First-principles data

crystal & space group & case & functional & remark & computed band gap [eV] & measured \\
\hline
SnGeSSe & P2$_1$/m, monoclinic & - & GLLB-SC & - & 1.3 & - \\
rutile titanium dioxide & P4$_2$/mnm, tetragonal & (100) surface plane, 4.6 Å film & HSEsol & - & 4.9 & bulk TiO2 (rutile, P42/mnm): band gap = 3.0 eV (bulk) \\
ZrSnS$_2$Se$_2$ & Pm, monoclinic & 2D sheet, 2 layers & DFT-HSE06 & - & 0.4 & - \\
aluminum indium gallium antimonide (Al$_2$InGa$_2$Sb$_5$) & C2, monoclinic & - & PBE+D3(BJ) & - & 0.6 & - \\
ytterbium magnesium antimonide (YbMg$_2$Sb$_2$) & P$\bar{3}$m1, trigonal & - & HSE03 & 4f levels left out & 1.0 & - \\
cinnabar-type mercury telluride & - & - & HSE06@PBE & - & 1.1 & HgTe (phase not stated): band gap = 0.0 eV (zero-gap material) \\
tetragonal germanium arsenide & - & - & DFT-r2SCAN & - & 0.0 & GeAs (monoclinic layered, C2/m): band gap = 0.8 eV (single crystal, 77 K, scanning tunnelling spectroscopy) \\
TiSi$_3$C$_4$ & P3m1, trigonal & (11$\bar{2}$0) surface plane, 6.3 Å film & DFT-HSE06 & - & 1.9 & - \\
zirconium titanate & P2/c, monoclinic & - & DFT-HSE06 & - & 4.3 & ZrTiO4 (alloy, Pbcn): band gap = 3.65 eV (diffuse reflectance at room temperature) \\
titanium vanadium cobalt silicide (TiVCo$_2$Si$_2$) & P2$_1$/m, monoclinic & (010) surface plane, 7.3 Å film & WC & - & 0.0 & - \\
GeTiO4 & P321 & - & optB88-vdW & doubtful: the cell isn't fully relaxed & 3.5 & - \\
Mg2ZnSi3N6 & Cm & (010) surface, 9.2 Å film & HSE06@PBE & - & 2.7 & - \\